First-principles data

compound; space group; case; method; remark; result; lab value
monoclinic bismuth bromide; C2/m; atomically thin sheet, 1-layer; HSE06@PBE; -; calculated min. direct gap 3.913 eV; -
tetragonal InAl2Sb3; I-4m2; -; HSE06; -; "calculated largest E_g near the Fermi energy 1.592 eV; calculated HOMO-LUMO gap 1.592 eV"; -
monoclinic In4Se3S; C2/m; atomically thin sheet, 2L; PBE+D3(BJ); -; electron affinity (EA) 4.56 eV; -
beta-molybdenum diboride(11-20); -; 7.5 Å slab; PBE; -; "average distance from each atom to its closest neighbor 1.899 Å; film thickness t from the outermost nuclear positions 6.176 Å; shortest interatomic contact 1.667 Å"; -
tetragonal Ga3AsSb2(100); I-4m2; 4.2 Å slab; PBEsol; -; electron affinity (EA) 4.08 eV; -
triclinic ZnCd3Se4O12; P-1; -; r²SCAN; doubtful: it includes the strain energy of another functional's geometry; CdSeO3–ZnSeO3 mixing energy (Pnma endmembers as reference) 4.928 meV atom⁻¹; -
hcp Ru; P63/mmc; (10-10) surface, 18.8 Å film; PBE; -; density of states within about 0.2 eV of the Fermi energy 1.104 states/eV per atom; -
C38-type manganese aluminum germanide; -; -; PBEsol; -; mean atomic volume 14.4 A^3/atom; volume 15.15 Å³/atom (diffraction)